Calculated properties

When tetragonal CaGa4 (I4/mmm, tetragonal) is calculated with r²SCAN+rVV10, the mean surface energy of the equilibrium shape is 0.817 J/m², the share of the equilibrium shape on its main form of face is 60 %, the flatness of the equilibrium shape is 1, the elongation of the equilibrium shape is 1.17, the sphericity of the equilibrium shape is 0.94 and the formation energy of a 5 nm particle is -0.302 eV per atom.

When pyrochlore Tl2Mn2O7 is calculated with DFT (r2SCAN), the density is 8.63 g/cm³, the energy above competing phases is -21 meV/atom and the cohesive energy is 4.25 eV/atom.

We ran DFT (r2SCAN) on orthorhombic Fe7Ni5 (Cmmm, orthorhombic) and found that its volume is 11.3 Å³ per atom.

When YZr2Ru3 (P4/mmm) is calculated with DFT (r2SCAN), the bulk modulus is 164 GPa.

We ran r²SCAN+rVV10 on Sc3TlO (Pm-3m) and found that its elongation of the equilibrium shape is 1, its flatness of the equilibrium shape is 1, its share of the equilibrium shape on its main form of face is 40 %, its mean surface energy of the equilibrium shape is 1.411 J/m², its formation energy of a 5 nm particle is -1.387 eV per atom and its sphericity of the equilibrium shape is 0.95.

We ran DFT (r2SCAN) on cubic MgWRu2 (Fm-3m, cubic) and found that its shear modulus is 127 GPa and its Young's modulus is 326 GPa.

We ran DFT (r2SCAN) on kesterite Ag2ZnGeS4 and found that its volume is 21.5 Å³ per atom.

We ran an estimate of Ce³⁺'s light (PBEsol ΔSCF and a learned potential's force constants) on triclinic Gd3NCl6 (P-1, triclinic) and found that its estimated Stokes shift of Ce³⁺ is 0.21 eV and its estimated width of each of Ce³⁺'s two emission bands at 300 K is 185 meV.

When a Ca(Y) center in triclinic Y4Al4O11 (P1, triclinic) is calculated with the study of a defect (r²SCAN, against HSE06's band edges, with one trapped carrier's self-interaction removed), the defect's formation energy in mid-gap, under the growth that favours it is -0.77 eV.

We ran DFT (r2SCAN) on the (110) surface of Nd2Ru2O7 (Fd-3m) and found that its surface energy is 1.27 J/m².

When the (001) orthorhombic WCo2B4 surface (Immm, orthorhombic) is calculated with DFT (r2SCAN), the adsorption energy of O by r2SCAN is -0.46 eV.

We ran B3LYP on Y8V7MoO32 (I-4) (remark: the magnetic order is undecided) and found that its net moment is 0.02 μB per atom.